r2SCAN+rVV10 predicts that CuFrLa2S4 (space group No. 63) has an a-axis hole effective mass of 1.5 m0, a m_h* along c of 3.6 m0 and an effective hole mass parallel to b of 10 m0. r2SCAN+U gives CaCrFMgO4 (space group No. 15) a m_h at 3° to [100] of 4.9 m0 and a hole effective mass at 3° from the c* axis of 42 m0. r²SCAN gives Al2O5Sr2 (space group No. 46) a m_h* along c of 0.81 m0 and an effective hole mass parallel to b of 1.4 m0. r2SCAN+U predicts that Ra2MnPuO6 (space group Fmmm) has an a-axis hole effective mass of 1.4 m0 and an effective hole mass parallel to b of 1.9 m0. r2SCAN+rVV10 predicts that HSrTe (space group No. 160) has an effective mass of holes in the a–b plane of 0.70 m0 and a m_h* along c of 0.85 m0. r2SCAN+rVV10 predicts that KLi2AsSe4 (space group I-42m) has an effective mass of holes in the a–b plane of 1.6 m0 and a m_h* along c of 1.5 m0. r2SCAN+U+rVV10 gives F4MnSn (space group No. 5) a hole effective mass at 17° from the c* axis of 1.8 m0, an effective hole mass parallel to b of 6.1 m0 and a m_h at 17° to [100] of 21 m0. r²SCAN gives Ca2YNbO6 (space group P21/c) a hole effective mass at 9° from the c* axis of 2.1 m0, an effective hole mass parallel to b of 8.0 m0 and a m_h at 9° to [100] of 11 m0. r2SCAN+rVV10 gives C15H9ClO (space group No. 4) an a-axis hole effective mass of 1.7 m0. r²SCAN gives AuO6Pm3 (space group No. 2) a hole effective mass at 12° from the c* axis of 1.4 m0, an effective hole mass along a direction 11 degrees from the crystallographic b axis of 1.8 m0 and a m_h at 6° to [100] of 4.7 m0. r2SCAN+rVV10 predicts that PaSe3Tl (space group No. 148) has an effective mass of holes in the a–b plane of 0.56 m0 and a m_h* along c of 1.4 m0. r²SCAN predicts that Ba2CaO2F2 (space group I4/mmm) has an effective mass of holes in the a–b plane of 0.96 m0. r2SCAN+U gives Co2PaUO8 (space group I-4m2) an effective mass of holes in the a–b plane of 2.5 m0 and a m_h* along c of 1.4 m0. r²SCAN predicts that GeHfHgO5 (space group No. 15) has an effective mass of holes at 5° to the bc-plane normal of 2.2 m0, an effective hole mass parallel to b of 4.2 m0 and an effective hole mass along a direction tilted 5° from the c axis of 8.0 m0. r2SCAN+rVV10 predicts that LiSrBrCl2 (space group P21/m) has an effective hole mass parallel to b of 2.3 m0, a hole effective mass along a direction 5° from [10−1] of 2.7 m0 and a hole effective mass along a direction 5° from [101] of 5.9 m0. r2SCAN+rVV10 predicts that Li2S2O6·2H2O (space group Pnma) has an a-axis hole effective mass of 7.1 m0, a m_h* along c of 13 m0 and an effective hole mass parallel to b of 50 m0. r2SCAN+rVV10 gives InLa2Rb3S6 (space group No. 12) a m_h at 4° to [100] of 2.2 m0, an effective hole mass parallel to b of 2.4 m0 and a hole effective mass at 4° from the c* axis of 5.3 m0. r²SCAN gives DyO8Rb3V2 (space group No. 164) an effective mass of holes in the a–b plane of 3.9 m0 and a m_h* along c of 3.7 m0. r2SCAN+rVV10 gives InSe (space group No. 12) an effective mass of holes at 16° to the bc-plane normal of 0.16 m0, an effective hole mass parallel to b of 2.8 m0 and an effective hole mass along a direction tilted 16° from the c axis of 3.1 m0. Experimentally, InSe (3-layer polytype, R3m) has a hole mass of 0.73 m_e (in the basal plane, photoluminescence of acceptor levels). r2SCAN+rVV10 predicts that ordered Cs1.5Rb0.5AgSb (space group No. 6) has a hole effective mass along a direction 16° from [10−1] of 1.9 m0, a hole effective mass along a direction 11° from [101] of 2.7 m0 and an effective hole mass parallel to b of 4.3 m0. r2SCAN+rVV10 gives In2ThBr6 (space group C2/c) a hole effective mass along a direction 13° from [101] of 2.0 m0, an effective hole mass parallel to b of 2.9 m0 and a hole effective mass along a direction 15° from [10−1] of 4.3 m0. r²SCAN gives B2F8Sr (space group No. 12) an effective hole mass parallel to b of 4.7 m0, a hole effective mass along a direction 19° from [10−1] of 15 m0 and a hole effective mass along a direction 8° from [101] of 37 m0. r2SCAN+rVV10 gives C24H30Cl2N6Pd (space group P-1) a hole effective mass along a direction 2° from [1−10] of 6.9 m0. r2SCAN+rVV10 predicts that AgH4MoNS4 (space group No. 82) has an effective mass of holes in the a–b plane of 6.8 m0 and a m_h* along c of 0.82 m0.